TiPt2S3Se3 (P3m1), +1.6% biaxial strain in the (0001) plane, other dimensions held by HSE06+D3 => average nearest-neighbour interatomic distance 2.448 angstrom, shortest Pt nearest-neighbour distance 2.406 angstrom, first-shell Pt bond distance (max.) 2.469 angstrom
hexagonal CsCoCl3 (P63/mmc) by DFT-LDA => electronic density of states near the Fermi level (within about 0.2 eV) 0.960 states/eV per atom, spin polarization ratio near the Fermi energy -99.87 %, maximum local spin moment 2.413 μB [experiment: ordered moment 3.11 μB (for Co, extrapolated to 0 K, by neutron diffraction, on a single crystal)]
tetragonal NiIn4Ag (P4/mmm) by r2SCAN meta-GGA => volume per atom 21 Å³ per atom
Ge4Se3Te (Pm) by MACE-MPA-0 (machine-learned potential) (remark: doubtful: it includes the strain energy of another functional's geometry) => ΔE_f -0.2 eV/atom
cubic Mn2CoIn (F-43m), (001) plane strained biaxially by +1.2% by rSCAN (remark: doubtful) => electronic density of states near the Fermi level (within about 0.2 eV) 0.402 states/eV per atom, average electron speed at the Fermi level 2.868 10⁵ m/s, spin polarization ratio near the Fermi energy 42.55 %, maximum local spin moment 3.463 μB
hexagonal Lu3NiAl3Ge2 (P-62m) by GGA-PBEsol => ΔE_f -0.8 eV/atom
cubic NbIr4Al (F-43m) by DFT-LDA => electronic density of states near the Fermi level (within about 0.2 eV) 0.857 states/eV per atom
tetragonal ZrPt5Co2 (I4/mmm) by r2SCAN meta-GGA => elastic constant C13 179.6 GPa, elastic constant C33 295.9 GPa, elastic constant C44 95.35 GPa, maximum local spin moment 2.219 μB, ν_H 0.327, polycrystalline longitudinal elastic wave velocity v_l 4.569 km/s
Bi2Te3O10 (C2/c), -0.75% biaxial strain in the (001) plane by GGA-PBEsol => volume per atom 16 Å³ per atom
Pt2Cu2Mn (R-3m) by PET-OMat-S (machine-learned potential) (remark: not the ground state) => G_Hill 68.95 GPa, Young's modulus (Voigt–Reuss–Hill average) 180.9 GPa, elastic constant C11 281.2 GPa, elastic constant C12 100.4 GPa, elastic constant C13 106.8 GPa, elastic constant C33 253.2 GPa
trigonal ZrO2 (P3121) by r2SCAN meta-GGA => ΔE_f -3.4 eV/atom [experiment: ZrO2 (monoclinic, P21/c): formation enthalpy -1100.6 kJ/mol (298 K)]
rhombohedral VMnCo4Ga2 (R3m), R3m site ordering, fraction of unlike pairs = 25% by r2SCAN meta-GGA => magnetic moment per atom 0.9 μB per atom
monoclinic VPtSe3Te (C2/m) by DFT-LDA (remark: doubtful: it includes the strain energy of another functional's geometry) => ΔE_f -0.4 eV/atom
rhombohedral Cd3Hg2SSe4 (R3m), uniaxial [0001] strain of +2%, laterally clamped by DFT-LDA => calculated bandgap energy 0.0 eV
triclinic C4H8N10O8 (P-1) by mTASK => calculated bandgap energy 3.3 eV
tetragonal Cu2CdGeTe4 (I-4), (001) plane strained biaxially by -3% by HSEsol => calculated bandgap energy 0.3 eV